MACE-MPA-0+D3(BJ) (machine-learned potential) run on orthorhombic BaS2 (barium disulfide) (Immm), +3.6% biaxial strain in the (010) plane, other dimensions held (remark: without LO-TO splitting) finished: highest optical phonon frequency at Γ = 450 cm-1; vs experiment: BaS2 (C2/c): highest zone-centre phonon 474 cm⁻¹ (nanostructure, Raman)
r2SCAN meta-GGA run on KNa2As (Pmmn) finished: formation energy = -0.51 eV per atom
HSE06 hybrid DFT run on orthorhombic Ba2PdCuP2 (barium palladium copper phosphide) (Amm2) (remark: doubtful) finished: density of states N(E) averaged over approximately E_F ± 0.4 eV = 0.213 states/eV per atom
optB86b-vdW run on orthorhombic Hf3CP2 (Immm) finished: formation energy = -1.14 eV per atom
r2SCAN meta-GGA run on triclinic In2ZnS2TeSe (P1) finished: CBM effective mass = 0.17 m_e
DFT (PBEsol) run on cubic KCsGeCl6 (F-43m) finished: transverse sound velocity v_t of the polycrystalline aggregate = 1.475 km/s, θ_D^el = 161.6 K
HSE06 hybrid DFT run on tetragonal K2TlInCl8 (potassium thallium indium chloride) (I-4), at 3 GPa finished: calculated band gap E_g = 4.00 eV
r2SCAN+D3(BJ)-ATM run on Ca6ZrSe8 (Fm-3m) (remark: doubtful: it includes the strain energy of another functional's geometry) finished: formation energy = -2.19 eV per atom
DFT (PBEsol) run on rhombohedral Y3InO6 (yttrium indium oxide) (R3) finished: CBM effective mass = 0.44 m_e
r2SCAN-L run on hexagonal BaGeAs (P-6m2) finished: formation energy = -0.71 eV per atom
HISS run on orthorhombic intermetallic PtPd3 (Cmmm) finished: density of states N(E) averaged over approximately E_F ± 0.2 eV = 1.187 states/eV per atom, mean Fermi velocity ⟨v_F⟩ = 3.582 10⁵ m/s
PET-OMat-S+D3(BJ) (machine-learned potential) run on monoclinic SnH4 (stannane) (C2/c) finished: min. optical phonon freq. at Γ (imag. as negative) = 31.28 cm-1
HSE06 hybrid DFT run on VSiC2 (R3m) finished: density of states N(E) averaged over approximately E_F ± 0.2 eV = 0.321 states/eV per atom, mean Fermi velocity ⟨v_F⟩ = 3.691 10⁵ m/s
MACE-MPA-0 (machine-learned potential) run on orthorhombic Ti4N3O (Cmmm) finished: formation energy = -1.99 eV per atom
PBEsol+SOC run on rhombohedral Cs4ZnSb2 (cesium zinc antimonide) (R-3m) finished: min. optical phonon freq. at Γ (imag. as negative) = 20.93 cm-1
Stillinger-Weber (force field) run on Zn5S4Se (Imm2) (remark: without LO-TO splitting) finished: highest optical phonon frequency at Γ = 464 cm-1